First-principles data

Au2CdGeS4 in Pmn21, on the lattice of Au2ZnGeS4 by DFT-HSE06 → theoretical energy gap 1.93 eV
Al₅AgNi₂Co₂ in P2/m, no. 10, in the Co₂Ni₂CuAl₅ lattice by DFT-r2SCAN → theoretical energy gap 0.00 eV
WHfAg₂O₆ in R3, no. 146 by PBEsol+U → theoretical energy gap 2.00 eV
VS3 in P-1 by BEEF-vdW → theoretical energy gap 0.00 eV
Ca3GeO in Imma, +2.25% uniaxial strain along [010] by DFT-HSE06 → theoretical energy gap 0.51 eV [expt.: Ca3GeO (Imma): optical gap 0.8 eV (from a Tauc plot for a direct gap, at room temperature, by diffuse reflectance, on a pressed powder)]
HgMoO₄ (mercury(II) molybdate) in I4₁/a, no. 88 by HISS → theoretical energy gap 3.60 eV
ZnCu₂GeSTe₃ in Amm2, no. 38 by DFT-HSE06 → theoretical energy gap 0.00 eV
CoPd₂K₂S₄ in Fmmm, no. 69, AFM, alternating (010) planes by DFT-HSE06 → theoretical energy gap 2.02 eV
Zn₄MgSSe₄ in I4̄m2, no. 119, in the CdZn₄SSe₄ lattice by evGW0@r²SCAN → theoretical energy gap 2.91 eV
ordered SnS₁.₂₅Te₀.₇₅ in P3m1, no. 156, +2% strain along [11̄00], no Poisson relaxation by HSE06+D3(BJ) → theoretical energy gap 0.00 eV
CuCoRhF6 in P312, spins 120° spiral by DFT-PBEsol → theoretical energy gap 0.18 eV
Hf3TiS6Se2 in C2/m by DFT-HSE06 → theoretical energy gap 0.91 eV
ZnAl5 in Cmmm by DFT-HSE06 → theoretical energy gap 0.00 eV
HfAg₂SeO₆ in R3, no. 146 by DFT-HSE06 → theoretical energy gap 2.03 eV
Lu₂SSe₂ in C2/m, no. 12, Immm site ordering by DFT-HSE06 → theoretical energy gap 1.83 eV
ordered Ga₄.₅In₁.₅N in P3̄m1, no. 164 by DFT-HSE06 → theoretical energy gap 0.00 eV